First-principles data

Calculations on an isolated sheet of 2H-SnS2 (space group P-3m1, No. 164) (1 layer) with r2SCAN+D3(BJ) yield a calculated energy gap of 2.0 eV. Measurements on SnS2 (P-3m1) find a band gap of 2.27 eV (monolayer). With HSE06, we obtain for the (110) surface of MgZrIrIn (space group F-43m) (9.3 Å film) a calculated energy gap of 0.0 eV. With PBEsol, we obtain for Ti8NbWN10 (space group Cmmm, No. 65) an enthalpy of formation of -1.7 eV per atom. With WC, we obtain for Mg_Cu^0 in Mg7CuO8 (space group P4/mmm, No. 123) (64-atom cell) a DOS near EF (about ±0.4 eV) of 0.145 states/eV per atom. Calculations on the (001) surface plane of Sc2InN (space group Cmcm, No. 63) (11.2 Å film) with BLYP (remark: doubtful: it includes the strain energy of another functional's geometry) yield an E_surf of 0.6 J m-2. Calculations on Sc_Zr (site 1 of 2) in a sheet of Zr4SnSe10 (25% Sc) with r2SCAN yield a lattice parameter a of 3.773 Å, a lattice parameter b of 32.96 Å, a thickness between the outermost atoms of 3.612 Å, a ⟨d⟩ from the doped site to its 6 NNs of 2.713 Å and a per-atom area change ΔA/A0 of -1.710 %. Calculations on Br_F in a sheet of CuF3 (1 in 24) with PBEsol yield a calculated maximum gap around the Fermi energy of 0.499 eV. Calculations on a thin (001)-oriented layer of PdAu2Cu2Zn2 (about 12 Å thick (on the ordered crystal's own axes)) with PBEsol (remark: doubtful) yield a DOS near EF (about ±0.2 eV) of 0.309 states/eV per atom. Calculations on the (001) surface plane of AgF3 (space group Pnma, No. 62) (8.4 Å film) with WC (remark: doubtful: it includes the strain energy of another functional's geometry) yield an E_surf of 0.4 J m-2. Calculations on Zr2PS2 (space group R-3m, No. 166) with r2SCAN (remark: doubtful: it includes the strain energy of another functional's geometry) yield an enthalpy of formation of -1.7 eV per atom. With HSE06, we obtain for the (0001) surface plane of La3Co3Sb (space group P6_3/m, No. 176) (10.6 Å film) a DOS near EF (about ±0.2 eV) of 0.310 states/eV per atom, a DOS spin polarization near EF of 29.59 % and a maximum atom-resolved spin moment of 1.801 Bohr magnetons. Calculations on Hf_Y in MgYRh (space group P31m, No. 157) (1 in 9) with r2SCAN-L (remark: doubtful: it includes the strain energy of another functional's geometry) yield a substitution energy of 0.6 eV. Calculations on Ga12Al9Ge2P19 (space group P1, No. 1) (close pair) with PBEsol (remark: doubtful) yield a pair association energy (negative favors association) of -0.016 eV. Calculations on Bi_Se (next to 3 Zr) in ZrPtSe2Te2 (space group P3m1, No. 156) (1 in 8) with rev-vdW-DF2 (remark: doubtful: it includes the strain energy of another functional's geometry) yield a substitution energy of 2.0 eV. Calculations on the (11-20) surface plane of SrPdSb (space group P6_3/mmc, No. 194) (9.0 Å film) with HSE06 (remark: doubtful: it includes the strain energy of another functional's geometry) yield an E_surf of 0.9 J m-2. Calculations on ErAl3B4O12 (space group R32, No. 155) with PBEsol yield a lattice parameter a of 9.300 Å and a c of 7.194 Å. In experiments on ErAl3B4O12 (R32), a = 9.283, c = 7.223 Å (296 K, diffraction).